Simulation summary

hexagonal K5AgSe3 in P-62m, hexagonal by SevenNet-l3i5 (machine-learned potential) -> Hill shear modulus 5.18 GPa, E_Hill 14.30 GPa, stiffness matrix element C11 36.22 GPa, stiffness matrix element C12 26.73 GPa, stiffness matrix element C13 3.27 GPa, stiffness matrix element C33 43.05 GPa
tetragonal CaFeCO2 in P4/mmm, tetragonal by SevenNet-0 (machine-learned potential) -> Hill shear modulus 69.65 GPa, E_Hill 183.4 GPa, stiffness matrix element C11 266.9 GPa, stiffness matrix element C12 144.4 GPa, stiffness matrix element C13 57.98 GPa, stiffness matrix element C33 456.7 GPa
rhombohedral InAlO3 in R-3c, rhombohedral by MACE-MPA-0+D3(BJ) (machine-learned potential) -> Hill shear modulus 56.21 GPa, E_Hill 153.4 GPa, stiffness matrix element C11 303.9 GPa, stiffness matrix element C12 246.0 GPa, stiffness matrix element C13 89.63 GPa, stiffness matrix element C33 282.6 GPa
tetragonal Pb5OS4 in I4/mmm, tetragonal by MACE-MPA-0 (machine-learned potential) -> Hill shear modulus 21.66 GPa, E_Hill 56.48 GPa, stiffness matrix element C11 83.17 GPa, stiffness matrix element C12 52.07 GPa, stiffness matrix element C13 17.68 GPa, stiffness matrix element C33 93.21 GPa
cubic cesium fluoride in F-43m, cubic by PET-OMat-S+D3(BJ) (machine-learned potential) -> Hill shear modulus 2.02 GPa, E_Hill 5.82 GPa, total energy with respect to the NaCl-type structure 80.77 meV atom⁻¹, Poisson's ratio ν_H in the Hill approximation 0.439, longitudinal sound velocity v_l (polycrystalline) 2.298 km/s, shear sound speed (polycrystalline) 0.757 km/s; vs observed: CsF (NaCl structure, Fm-3m): shear modulus = 9.61 GPa (polycrystal, 298 K, Voigt-Reuss-Hill average of single-crystal constants, from single-crystal elastic constants), Young's modulus = 25.41 GPa (polycrystal, 298 K, Voigt-Reuss-Hill average of single-crystal constants, from single-crystal elastic constants), Poisson's ratio = 0.323 (polycrystal, 298 K, Voigt-Reuss-Hill average of single-crystal constants, from single-crystal elastic constants)
trigonal ZrSiC2 in P3m1, trigonal, P3m1 order with 38% unlike pairs by PET-OMat-S+D3(BJ) (machine-learned potential) -> Hill shear modulus 41.77 GPa, E_Hill 115.3 GPa, highest Γ-point phonon frequency of the simulation cell 803.6 1/cm, ΔE relative to the P63mc configuration -37.99 meV atom⁻¹, Poisson's ratio ν_H in the Hill approximation 0.380
zinc-blende gallium(III) nitride in F-43m, cubic by GFN1-xTB (tight binding) -> Hill shear modulus 54.39 GPa, E_Hill 137.4 GPa, energy relative to wurtzite -10.86 meV atom⁻¹, Poisson's ratio ν_H in the Hill approximation 0.264, H_V (empirical estimate) 8.212 GPa, longitudinal sound velocity v_l (polycrystalline) 5.610 km/s; vs observed: Knoop hardness = 1830 kgf/mm², or 17.95 GPa (zincblende); GaN (F-43m): Young's modulus = 293 GPa (film, Berkovich nanoindentation); GaN (P63mc): shear modulus = 120 GPa (isotropic average), Poisson's ratio = 0.255 (isotropic average of measured elastic constants), longitudinal speed of sound = 7.8 km/s (from the single-crystal elastic constants)
MnNbP2 in P-3m1 by PET-OMat-S (machine-learned potential) -> Hill shear modulus 90.21 GPa, E_Hill 222.9 GPa, stiffness matrix element C11 183.1 GPa, stiffness matrix element C12 67.78 GPa, stiffness matrix element C13 137.9 GPa, stiffness matrix element C33 349.4 GPa
Fe9Pt2Ge in Cmmm by PET-OMat-S (machine-learned potential) -> Hill shear modulus 25.79 GPa, E_Hill 72.94 GPa, Poisson's ratio ν_H in the Hill approximation 0.414, longitudinal sound velocity v_l (polycrystalline) 4.085 km/s, shear sound speed (polycrystalline) 1.566 km/s, Debye temperature derived from elastic moduli 226.6 K
orthorhombic Co2ZrWO8 in Amm2, orthorhombic by PET-OMat-S (machine-learned potential) (remark: not the ground state) -> Hill shear modulus 25.03 GPa, E_Hill 64.16 GPa, Poisson's ratio ν_H in the Hill approximation 0.282, longitudinal sound velocity v_l (polycrystalline) 3.954 km/s, shear sound speed (polycrystalline) 2.180 km/s, Debye temperature derived from elastic moduli 302.4 K
monoclinic In3AlB2P6 in Cm, monoclinic by PET-MAD-S 1.6 (machine-learned potential) -> Hill shear modulus 49.25 GPa, E_Hill 123.7 GPa
CuZnS2 in C2/m by PET-OMat-S (machine-learned potential) -> Hill shear modulus 20.67 GPa, E_Hill 55.85 GPa, Poisson's ratio ν_H in the Hill approximation 0.351, longitudinal sound velocity v_l (polycrystalline) 4.380 km/s, shear sound speed (polycrystalline) 2.098 km/s, Debye temperature derived from elastic moduli 272.8 K
CoAuCu2Zn4 in Pmmm by SevenNet-l3i5 (machine-learned potential) -> Hill shear modulus 28.57 GPa, E_Hill 79.82 GPa
trigonal YGaN2 in P3m1, trigonal by LDA -> Hill shear modulus 39.13 GPa, E_Hill 107.3 GPa, stiffness matrix element C11 200.4 GPa, stiffness matrix element C12 97.70 GPa, stiffness matrix element C13 114.6 GPa
CsCl-type RhMn by MACE-MPA-0 (machine-learned potential) -> Hill shear modulus 77.64 GPa, E_Hill 205.3 GPa, stiffness matrix element C11 258.4 GPa, stiffness matrix element C12 158.9 GPa, stiffness matrix element C44 104.7 GPa, Poisson's ratio ν_H in the Hill approximation 0.322
cubic Al2AsSb in F-43m, cubic by MACE-MPA-0 (machine-learned potential) -> Hill shear modulus 27.96 GPa, E_Hill 72.68 GPa, highest Γ-point phonon frequency of the simulation cell 317.0 1/cm, ΔE relative to the P-4m2 configuration 0.160 meV atom⁻¹
tetragonal Ru2PtCuAl2 in P4/mmm, tetragonal by SevenNet-0 (machine-learned potential) -> Hill shear modulus 42.51 GPa, E_Hill 117.8 GPa, stiffness matrix element C11 193.0 GPa, stiffness matrix element C12 161.7 GPa, stiffness matrix element C13 157.8 GPa, stiffness matrix element C33 210.3 GPa
AuAlSn2 in P-3m1 by PET-MAD-S 1.6 (machine-learned potential) -> Hill shear modulus 22.72 GPa, E_Hill 61.47 GPa, stiffness matrix element C11 97.25 GPa, stiffness matrix element C12 54.52 GPa, stiffness matrix element C13 52.71 GPa, stiffness matrix element C33 112.7 GPa
trigonal GaInAsSb in P3m1, trigonal by PBE -> Hill shear modulus 26.09 GPa, E_Hill 65.90 GPa, stiffness matrix element C11 84.60 GPa, stiffness matrix element C12 32.13 GPa, stiffness matrix element C13 20.78 GPa, stiffness matrix element C33 100.3 GPa
cubic Sr2MgReO6 in Fm-3m, cubic by MACE-MPA-0 (machine-learned potential) -> Hill shear modulus 67.79 GPa, E_Hill 172.4 GPa, stiffness matrix element C11 213.7 GPa, stiffness matrix element C12 81.86 GPa, stiffness matrix element C44 69.07 GPa
tetragonal HfSiC2 in P-4m2, tetragonal by r²SCAN+rVV10 -> Hill shear modulus 47.45 GPa, E_Hill 130.9 GPa, stiffness matrix element C11 338.6 GPa, stiffness matrix element C12 63.26 GPa, stiffness matrix element C13 131.5 GPa, stiffness matrix element C33 301.8 GPa
Zn4ZrBi2As2 in P4/mmm by MACE-MPA-0 (machine-learned potential) -> Hill shear modulus 13.99 GPa, E_Hill 38.37 GPa, stiffness matrix element C11 65.38 GPa, stiffness matrix element C12 41.67 GPa, stiffness matrix element C13 39.20 GPa, stiffness matrix element C33 78.73 GPa
orthorhombic Pb5SSe4 in Immm, orthorhombic by PET-MAD-S 1.6 (machine-learned potential) -> Hill shear modulus 22.92 GPa, E_Hill 59.47 GPa, Poisson's ratio ν_H in the Hill approximation 0.298, longitudinal sound velocity v_l (polycrystalline) 3.169 km/s, shear sound speed (polycrystalline) 1.701 km/s, Debye temperature derived from elastic moduli 184.0 K
trigonal MgZn5O6 in P3m1, trigonal by MACE-MPA-0 (machine-learned potential) -> Hill shear modulus 41.24 GPa, E_Hill 111.9 GPa, stiffness matrix element C11 191.6 GPa, stiffness matrix element C12 110.1 GPa, stiffness matrix element C13 92.39 GPa, stiffness matrix element C33 192.8 GPa
diamond cubic silicon in Fd-3m, cubic, at 1.5 GPa by PBE -> Hill shear modulus 64.33 GPa, E_Hill 157.7 GPa, stiffness matrix element C11 161.3 GPa, stiffness matrix element C12 62.94 GPa, stiffness matrix element C44 77.01 GPa; vs observed: Si (Fd-3m) at ambient pressure: shear modulus = 66.2 GPa; Si (cubic, Fd-3m) at ambient pressure: C11 = 165 GPa (single crystal, 298 K), C12 = 64 GPa (single crystal, 298 K, adiabatic), C44 = 79.6 GPa (single crystal, 298 K); Si (diamond cubic, Fd-3m) at ambient pressure: Young's modulus = 179 GPa (298 K)
tetragonal TiRuIrAl in P4mm, tetragonal by PBE (remark: doubtful) -> Hill shear modulus 111.8 GPa, E_Hill 286.8 GPa, stiffness matrix element C11 342.7 GPa, stiffness matrix element C12 163.4 GPa, stiffness matrix element C13 139.5 GPa, stiffness matrix element C33 408.5 GPa
tetragonal rubidium silver bismuth chloride in P4/mmm, tetragonal by PET-MAD-S 1.6 (machine-learned potential) -> Hill shear modulus 8.31 GPa, E_Hill 22.39 GPa, stiffness matrix element C11 62.89 GPa, stiffness matrix element C12 15.27 GPa, stiffness matrix element C13 10.98 GPa, stiffness matrix element C33 32.36 GPa
monoclinic TaW3Mo3 in Cm, monoclinic by SevenNet-0 (machine-learned potential) -> Hill shear modulus 38.80 GPa, E_Hill 111.0 GPa
monoclinic Fe5Pt3Ni4 in Pm, monoclinic by EAM (force field) -> Hill shear modulus 45.72 GPa, E_Hill 126.5 GPa, Poisson's ratio ν_H in the Hill approximation 0.383, longitudinal sound velocity v_l (polycrystalline) 4.305 km/s, shear sound speed (polycrystalline) 1.873 km/s, Debye temperature derived from elastic moduli 277.6 K
tetragonal CGeSi14 in P-42m, tetragonal by PET-MAD-S 1.6 (machine-learned potential) -> Hill shear modulus 63.04 GPa, E_Hill 155.1 GPa, stiffness matrix element C11 157.8 GPa, stiffness matrix element C12 64.93 GPa, stiffness matrix element C13 64.12 GPa, stiffness matrix element C33 159.6 GPa
NbAs in I41md by PBEsol -> Hill shear modulus 95.55 GPa, E_Hill 242.9 GPa, stiffness matrix element C11 290.6 GPa, stiffness matrix element C12 153.7 GPa, stiffness matrix element C13 121.6 GPa, stiffness matrix element C33 235.4 GPa
orthorhombic Fe2NiCu2 in Immm, orthorhombic by EAM (force field) -> Hill shear modulus 42.41 GPa, E_Hill 115.2 GPa, Poisson's ratio ν_H in the Hill approximation 0.357, longitudinal sound velocity v_l (polycrystalline) 4.753 km/s, shear sound speed (polycrystalline) 2.238 km/s, Debye temperature derived from elastic moduli 330.6 K